DFT results

| Crystal | Space group | System | Theory | Remark | Result | expt. |
|---|---|---|---|---|---|---|
| Ba$_{2}$RuBiO$_{6}$ | Fm$\bar{3}$m | - | HSE | not the ground state | largest spin moment on one atom 2.201 μB | - |
| CeIr3B | Pm-3m | - | DFT-LDA | - | largest spin moment on one atom 0.053 μB | - |
| Ca$_{2}$AlCrF$_{10}$ | P$\bar{1}$ | under 6 GPa | OFR2 | - | largest spin moment on one atom 2.792 μB | - |
| Fe$_{3}$Sn$_{2}$Ge | P6/mmm | 120° spin structure | DFT-LDA | - | largest spin moment on one atom 1.385 μB; energy relative to the parallel start 163.8 meV per Fe atom | - |
| neptunium trichloride (NpCl$_{3}$) | P6$_{3}$/m | - | HSE | - | largest spin moment on one atom 3.784 μB | - |
| PbMnCdF6 | P312 | - | HSE | - | largest spin moment on one atom 4.639 μB | - |
| Cr$_{4}$SnS$_{8}$ | F$\bar{4}$3m | ++−− spin pattern | WC | - | largest spin moment on one atom 2.467 μB; energy relative to the parallel start 12.42 meV per Cr atom | - |
| vanadium(III) chloride (VCl$_{3}$) | C2/m | - | r²SCAN+D3(BJ) | - | largest spin moment on one atom 1.814 μB | - |
| vanadium monotelluride (VTe) | Cmcm | biaxial ε$_{∥}$ = +2%, (001) plane | DFT-LDA | - | largest spin moment on one atom 1.775 μB | - |
| Ru$_{2}$Ir$_{9}$Co | P4/mmm | biaxial ε$_{∥}$ = -1.2%, (001) plane | GGA-PBEsol | doubtful | largest spin moment on one atom 0.556 μB | - |
| MnC2N2S2 | C2/m | spiral order, spins rotating in 120° steps | rev-vdW-DF2 | - | largest spin moment on one atom 4.205 μB; energy relative to the parallel start -86.78 meV per Mn atom | MnC2N2S2 (C2/m): ordered moment = 4.02 μB (for Mn, 1.5 K, neutron powder diffraction) |
| Ba2GdSbO6 | P4/mmm | P4/mmm order with 67% unlike pairs | GGA-PBEsol | - | largest spin moment on one atom 6.746 μB; energy relative to the Fm-3m order 68.23 meV/atom | - |
| PuPd$_{2}$Si$_{2}$ | I4/mmm | biaxial ε$_{∥}$ = +2.4%, (110) plane | GGA-PBEsol | doubtful: the result may have an error that comes from the set-up or the analysis | largest spin moment on one atom 4.846 μB | - |
| MgMnSe$_{2}$ | P4/mmm | under 5 GPa | HSE | not the ground state | largest spin moment on one atom 4.638 μB | - |
| Mo2TiS6 | P-31m | on the lattice of Hf2TiS6 | HSEsol | - | largest spin moment on one atom 0.388 μB | - |
| MgVO3 | Cmcm | -2% biaxial strain in the (010) plane | rSCAN | - | largest spin moment on one atom 1.017 μB; median energy of the optical transitions 7.314 eV | - |